DFT results

rSCAN gives zinc-blende GaBi (F-43m) (-0.5% uniaxial strain along [110]) a density of electronic states g(E) within roughly 0.2 eV on either side of the Fermi level of 0.060 states/eV per atom.

PBE gives Y2FeAlO6 (P4/mmm) (on the lattice of La2FeAlO6) a density of electronic states g(E) within roughly 0.2 eV on either side of the Fermi level of 0.283 states/eV per atom and a spin polarization around the Fermi energy of -58.58 %.

LDA gives CsCl-type LiPd (Pm-3m) a density of electronic states g(E) within roughly 0.2 eV on either side of the Fermi level of 0.325 states/eV per atom, an average Fermi velocity of 7.735 10⁵ m/s, an isotropic shear modulus μ (Hill approximation) of 38.21 GPa, a Hill Young's modulus E_H of 101.8 GPa, a C11 of 132.8 GPa and a C12 of 85.59 GPa.

PBEsol predicts that Heusler TiCo2Mn has a density of electronic states g(E) within roughly 0.2 eV on either side of the Fermi level of 0.495 states/eV per atom, an average Fermi velocity of 2.777 10⁵ m/s, a spin polarization around the Fermi energy of 53.69 % and a highest spin moment of any atom of 2.892 μ_B.

As measured, CrSbS3 (Pnma) has an ordered moment of 2.37 μB (for Cr, neutron powder diffraction). LDA predicts that chromium antimony trisulfide (P3m1, No. 156) has a density of electronic states g(E) within roughly 0.2 eV on either side of the Fermi level of 0.465 states/eV per atom, a spin polarization around the Fermi energy of 77.39 % and a highest spin moment of any atom of 2.632 μ_B.

RPBE predicts that hcp magnesium metal (P63/mmc, No. 194) (under 1 GPa) has a density of electronic states g(E) within roughly 0.2 eV on either side of the Fermi level of 0.429 states/eV per atom, a ħω_p (directional average) of 7.586 eV, an in-plane Drude plasma frequency of 7.400 eV, an intraband plasma frequency ω_p (E ∥ c) of 7.944 eV, a direction-averaged ρλ of 9.762 10⁻¹⁶ Ω m² and a basal-plane ρλ of 10.05 10⁻¹⁶ Ω m².

LDA predicts that MgSiSb2 (P3m1) has a density of electronic states g(E) within roughly 0.2 eV on either side of the Fermi level of 0.415 states/eV per atom and an average Fermi velocity of 3.317 10⁵ m/s.

PBE predicts that Zr3C2 (P63/mmc) has a density of electronic states g(E) within roughly 0.2 eV on either side of the Fermi level of 0.224 states/eV per atom.

LAK predicts that TaNbAl6 (Cmmm, No. 65) (biaxial ε_∥ = -1.5%, (010) plane) has a density of electronic states g(E) within roughly 0.2 eV on either side of the Fermi level of 0.115 states/eV per atom.

WC gives a sheet of FeBi2Se4 (+3% biaxial strain in its plane) a density of electronic states g(E) within roughly 0.2 eV on either side of the Fermi level of 0.553 states/eV per atom, a spin polarization around the Fermi energy of -93.40 % and a highest spin moment of any atom of 3.291 μ_B.

AM05 predicts that Zr4AlSiC2 (Pm, No. 6) (under 20 GPa) has a density of electronic states g(E) within roughly 0.2 eV on either side of the Fermi level of 0.276 states/eV per atom.

PBEsol predicts that Pt2Al3 (P-3m1, No. 164) has a density of electronic states g(E) within roughly 0.2 eV on either side of the Fermi level of 0.173 states/eV per atom, a ħω_p (directional average) of 5.432 eV, an in-plane Drude plasma frequency of 5.931 eV, an intraband plasma frequency ω_p (E ∥ c) of 4.263 eV, a direction-averaged ρλ of 17.12 10⁻¹⁶ Ω m² and a basal-plane ρλ of 14.35 10⁻¹⁶ Ω m².

When Mn3GaC (Pm-3m) is measured, the ordered moment is 1.8 μB (for Mn, neutron diffraction). WC gives antiperovskite Mn3GaC a density of electronic states g(E) within roughly 0.2 eV on either side of the Fermi level of 0.710 states/eV per atom, a spin polarization around the Fermi energy of -36.68 % and a highest spin moment of any atom of 1.294 μ_B.

r2SCAN gives PtCo2Al6 (P4/mmm) (at 4 GPa) a density of electronic states g(E) within roughly 0.2 eV on either side of the Fermi level of 0.448 states/eV per atom.

WC gives gallium-II (I-43d, No. 220) a density of electronic states g(E) within roughly 0.2 eV on either side of the Fermi level of 0.401 states/eV per atom.

LAK gives WMoAgAl5 (P4/mmm, No. 123) ((100) biaxial strain, ε_∥ = +3.6%, ε_⊥ = 0) a density of electronic states g(E) within roughly 0.2 eV on either side of the Fermi level of 0.126 states/eV per atom.